Simulation summary

HSE06 gives MgYNO (P4/mmm) a theoretical band gap of 2.2 eV.
HSE06+D3(BJ) gives InYS3 (Cmc21) (with the lattice vectors of ScInS3) a theoretical band gap of 2.7 eV.
HISS gives MgSbSe2I (C2/m) (+1.6% uniaxial strain parallel to [100]) a theoretical band gap of 2.2 eV.
r2SCAN predicts that ZrSc2Mg2 (I4/mmm) has a theoretical band gap of 0.0 eV.
r2SCAN+rVV10 gives Pt4Ti3 (I4/mmm) a theoretical band gap of 0.0 eV.
HSE06 gives CaYIrRh3 (R3m) a theoretical band gap of 0.0 eV.
r2SCANh gives SnSi3 (P3m1) a theoretical band gap of 0.6 eV.
HSE06 predicts that WNbCSn (P-3m1) has a theoretical band gap of 0.0 eV.
Experiment gives TaNO (C2/m) a band gap of 2.03 eV (powder, optical). r2SCAN gives gamma-TaNO a theoretical band gap of 2.6 eV.
HSE06 gives FeCr3Mo2 (R-3m) a theoretical band gap of 0.0 eV.
r2SCAN predicts that Rb2Li2CaZnSe4 (C222) (+1.12% shear strain between [010] and [001]) has a theoretical band gap of 2.6 eV.
MS0 predicts that TaC (Cmcm) (with the lattice vectors of TaB) has a theoretical band gap of 0.0 eV.
HSE06 predicts that Ga2AlCo2 (P-3m1) has a theoretical band gap of 0.0 eV.
PBEsol+SOC predicts that RhTiAs (F-43m) (+2% uniaxial strain parallel to [111]) has a theoretical band gap of 0.7 eV.
HISS predicts that MoTaV2Si4 (Pmm2) has a theoretical band gap of 0.0 eV.
Experimentally, SnSrO3 (perovskite, Pnma) has an optical gap of 4.06 eV. HSE06 predicts that SnSrO3 (R-3c) has a theoretical band gap of 3.5 eV.
RS-DDH predicts that MgRbSbI6 (P312) (under an applied pressure of 6 GPa) has a theoretical band gap of 3.1 eV.
HISS predicts that ZnGaHf (Imma) has a theoretical band gap of 0.0 eV.
HSE06 predicts that AlIn2Sc2N5 (R3m) (under an applied pressure of 4 GPa) has a theoretical band gap of 3.0 eV.
HSE06 predicts that stannite-type CuMn2InSe4 (I-42m) (-2.25% biaxial strain in the (001) plane, other dimensions held) has a theoretical band gap of 2.0 eV.
Measurements on unstrained GaInS3 (P61) find a band gap of 2.73 eV (imaging spectroscopic ellipsometry). HSE12+SOC predicts that GaInS3 (Cmc21) (under biaxial strain of -1.5% in the (010) plane) has a theoretical band gap of 3.3 eV.
AM05 predicts that Rb2PdF3Br (Amm2) has a theoretical band gap of 1.3 eV.
PBEsol+D3(BJ) gives Al2BaSiSe6 (P1) (under biaxial strain of +1.2% in the (010) plane) a theoretical band gap of 2.5 eV.
PBEsol gives RbCsBr2F2 (I4mm) (under an applied pressure of 1 GPa) a theoretical band gap of 2.4 eV.
HSE12s+SOC predicts that Au2CaBa (P4/mmm) has a theoretical band gap of 0.0 eV.
PBEsol predicts that SrTeO4 (R-3m) has a theoretical band gap of 0.5 eV.
optB86b-vdW gives Ag4Au4Se3S (Cm) a theoretical band gap of 0.9 eV.
WC gives CoIrW2 (Pmmm) a theoretical band gap of 0.0 eV.
DD-RSH-CAM predicts that AcLaLi4KCsAs4 (Cm) has a theoretical band gap of 1.8 eV.
mBJ gives Mg2SrS3 (P-3m1) a theoretical band gap of 3.6 eV.
GW (G₀W₀@PBE) predicts that NbTlO3 (P4mm) has a theoretical band gap of 2.9 eV.
PBEsol+D3(BJ) gives Au4Rb6BrCl (I4/mmm) a theoretical band gap of 0.9 eV.